Calculated properties

## Ga₃PAs₂ in I4̄m2, #119
MACE-MPA-0 (machine-learned potential) results
volume per atom: 22.7 Å³/atom

## MgZnTe2 in R3m
AM05 results
volume per atom: 31.5 Å³/atom

## HfTiNb₂Si₄ in Pmmm, #47
PBE results
volume per atom: 16.1 Å³/atom

## ordered Hf₀.₅Zr₀.₅O₂ in P2₁/c, #14
BLYP results
volume per atom: 13.3 Å³/atom

## IrCu in P6̄m2, #187
PET-OMat-S (machine-learned potential) results
volume per atom: 13.5 Å³/atom

## RbLiTa2O6 in Fm-3m, at 10 GPa
AM05 results
volume per atom: 12.0 Å³/atom

## B2 PtMn in Pm-3m
MACE-MPA-0 (machine-learned potential) results
remark: not the ground state
volume per atom: 15.1 Å³/atom
experiment: PtMn (P4/mmm): volume 13.79 Å³/atom (diffraction)

## rock salt scandium nitride in Fm3̄m, #225, (001) biaxial strain, ε = +2.4%
WC results
volume per atom: 11.6 Å³/atom
experiment: unstrained ScN (Fm-3m): volume 10.94 Å³/atom (diffraction)